First-principles data

In experiments on NbNi3 (Pmmn), the volume is 12.44 Å³/atom (diffraction). We ran PET-MAD-S 1.6 (machine-learned potential) on NbNi3 (Pmmn) and found that its average volume per atom is 12.1 A^3/atom.

Experimentally, PtSi (Pnma) has a volume of 14.79 Å³/atom (diffraction). When PtSi (P213) is calculated with DFT (PBEsol), the average volume per atom is 14.7 A^3/atom.

We ran r2SCAN meta-GGA on platinum palladium silicide (PtPdSi2) (#31) (-3% [100] uniaxial strain) and found that its average volume per atom is 14.8 A^3/atom.

We ran AM05 on La4Se3S2O2 (#38) (under 0.5 GPa) and found that its average volume per atom is 24.4 A^3/atom.

When TaV2ReS8 (P2/m) is calculated with optB88-vdW, the average volume per atom is 18.5 A^3/atom.

Experimentally, unstrained SiC (P3m1) has a volume of 10.35 Å³/atom (diffraction). We ran Tersoff (force field) on 14H-silicon carbide ((0001) in-plane biaxial strain of +0.8%) and found that its average volume per atom is 10.2 A^3/atom.

When the Zn-Cd-Al compound ZnCdAl (#99) (-2% [110] uniaxial strain) is calculated with DFT (PBEsol), the average volume per atom is 17.9 A^3/atom.

We ran r2SCAN meta-GGA on NbZrSrBaO6 (#216) and found that its average volume per atom is 14.0 A^3/atom.

We ran PET-OMat-S+D3(BJ) (machine-learned potential) on SnHfSSe3 (#156) (under 4.5 GPa) and found that its average volume per atom is 22.0 A^3/atom.

Measurements on K2CuF4 (I4/mmm) find a volume of 15.64 Å³/atom (diffraction). When K2CuF4 (C2/m) is calculated with DFT (PBE), the average volume per atom is 15.9 A^3/atom.

When barium titanium vanadium oxide (BaTiV2O8) (#119) (under 1.5 GPa) is calculated with SevenNet-l3i5 (machine-learned potential), the average volume per atom is 14.0 A^3/atom.

When ordered Ga0.75In0.25N (#156) is calculated with DFT (PBEsol), the average volume per atom is 12.4 A^3/atom.